- TlNdP2S7 (space group #14), (110) slab, terminated by S over TlS, from the bulk band edges: HSE06 (remark: 4f levels left out) ionisation energy 6.72 eV
- SrMnSb2 (space group #129), (001) slab, terminated by half a layer of Sb over Sr: r²SCAN+rVV10 surface energy 0.97 J/m²
- C2H8Br3CuNO (space group #2), (001) slab, terminated by Br over H and Cu: r²SCAN+rVV10 displacement of surface bromine atoms away from the middle of the slab -0.24 Å
- orthorhombic La2TiO5: r²SCAN ΔE_hull 0.0 meV/atom, E_coh per atom 7.02 eV/atom, crystal density 5.44 g/cm^3 [measured: density = 5500 kg/m³]
- BiSb3Se6 (space group #11), V(Sb) center, lattice site 2e (0.59, 0.25, 0.64), growth environment where the defect forms most readily: r²SCAN+rVV10 with HSE06 band edges defect formation enthalpy with the Fermi energy at midgap 0.12 eV
- BaAg2SnSeS3 (space group P1), Sn vacancy: r²SCAN+rVV10 with HSE06 band edges (remark: further charges may be stable) unpaired electron number in the q = -1 state 1, unpaired electron number in the q = -2 state 0.00
- Ca2PdAuAl4 (space group #38), (010) slab, terminated by Ca2PdAuAl4 over Ca2PdAuAl4: r²SCAN surface energy 1.28 J/m²
- RbEr2Cu3S5 (space group Cmcm), (130) surface, ending in Cu over Rb, from the bulk band edges: HSE06 (remark: 4f levels left out) CBM depth below vacuum 2.37 eV
- Ga0.073B0.927As (space group #216), substitutionally disordered alloy: r²SCAN E_mix 52.4 meV/atom, alloy interaction parameter 1.553 eV per shared site, crystal density 5.24 g/cm^3, relative excess volume V^E/V_Vegard 0.1 %
- In0.246Al0.754P (space group F-43m), random alloy: HSE06 computed band gap including spin-orbit coupling 2.26 eV, smallest direct gap among the calculated k-points 3.33 eV, computed band gap bowing parameter 0.13 eV
- Y2CoF8 (space group #12), (001) slab, terminated by half a layer of Co over F: r²SCAN+U offset of the empty surface band minimum below the bulk CBM 1.06 eV, direction-averaged surface stress (tensile positive) 0.4 N/m
- monoclinic ZrO2 (space group P21/c), Ca on Zr's site next to a vacancy of O: HSE06 net spin magnetic moment ms at defect charge 0 0 Bohr magnetons, net spin magnetic moment ms at defect charge -1 1 Bohr magnetons, net spin magnetic moment ms at defect charge -2 0 Bohr magnetons
- C3H4KN7O (space group #4): r²SCAN+rVV10 cell volume per atom 10.6 Å³/atom [measured: volume = 11.08 Å³/atom (153 K, diffraction)]
- ScPSe3S (space group #2): r²SCAN+rVV10 computed E_gap 1.31 eV
- R-Nb2O5 (space group #12), Cr(Nb) center: r²SCAN with HSE06 band edges emission FWHM at room temperature for hole capture in charge state -1 0.63 eV
- BaZn2(PO4)2 (space group #14), K(Ba) center: r²SCAN with HSE06 band edges (remark: further charges may be stable) PL band width W(300 K) for electron capture by the 0 state 0.77 eV
- Ca9CdO10 (space group C2/m), interstitial H: r²SCAN with HSE06 band edges transition level (-/+) above Ev 3.66 eV, transition level (-/+) below Ec 1.43 eV
- KBaPO4 (space group #62), (100) slab, terminated by Ba over O, from the bulk band edges: HSE06 ionisation energy 5.03 eV
- PbSnTe2 (space group #166), (10-11) slab, terminated by half a layer of Sn over Te, from the bulk band edges: r²SCAN+rVV10 CBM depth below vacuum 3.86 eV
- Tl2CdSnTe4 (space group #121), (110) slab, terminated by half a layer of Tl over Te, from the bulk band edges: r²SCAN+rVV10 ionisation energy 4.36 eV
- Ag2GeTe2S (space group #36), F(S) center, growth conditions most conducive to defect formation: r²SCAN+rVV10 with HSE06 band edges formation energy at the VBM for charge state -1 0.79 eV
- BaZnTe2O7 (space group #40), S(O) center, 8c position, (x, y, z) = (0.01, 0.14, 0.69), growth chemical potentials minimizing the defect's E_form: r²SCAN with HSE06 band edges (remark: further charges may be stable) formation energy at the VBM for charge state +2 2.03 eV, formation energy at the VBM for charge state +1 3.78 eV, formation energy at the VBM for charge state 0 4.86 eV
- Ba(N3)2 (space group P21/m), (011) surface, ending in 4 N over N, from the bulk band edges: HSE06 CBM depth below vacuum 1.74 eV
- Zr0.125Ti0.875O2 (space group #61), substitutionally disordered alloy: r²SCAN average Ti–O bond length 1.97 Å, average Zr–O bond length 2.08 Å
- dolomite-type SrSn(BO3)2, (01-12) slab, terminated by half a layer of O over B, O, half a layer of O and SrSn, from the bulk band edges: r²SCAN ionisation energy 7.79 eV
- cubic Dy2O3, Si(O) center: HSE06 (remark: 4f levels left out) transition level (3+/4+) above Ev 3.30 eV, transition level (3+/4+) below Ec 2.18 eV, transition level (2-/0) above Ev 4.83 eV, transition level (2-/0) below Ec 0.66 eV
- YPdPt2 (space group P4/mmm), (100) surface, ending in half a plane of PdPt over YPt: r²SCAN direction-averaged surface stress (tensile positive) 0.6 N/m
- beta-Ga2O3 (space group #12), (20-1) slab, terminated by half a layer of Ga over 2 O: r²SCAN displacement of surface gallium atoms away from the middle of the slab -1.26 Å
- alpha-Na3AlH6, (010) slab, terminated by H over H and NaH: r²SCAN displacement of surface hydrogen atoms away from the middle of the slab -0.17 Å
- In1.25V0.75O3 (space group #15), substitutionally disordered alloy: r²SCAN+U average magnitude of the local V spin moment (atomic spheres) 1.52 Bohr magnetons
- delafossite CuInO2 (space group #166), N(O) center, growth conditions most conducive to defect formation: r²SCAN with HSE06 band edges (remark: further charges may be stable) defect formation enthalpy with the Fermi energy at midgap 3.54 eV
- W3B2 (space group #127), (110) slab, terminated by B over W2B2: r²SCAN work function Φ 4.96 eV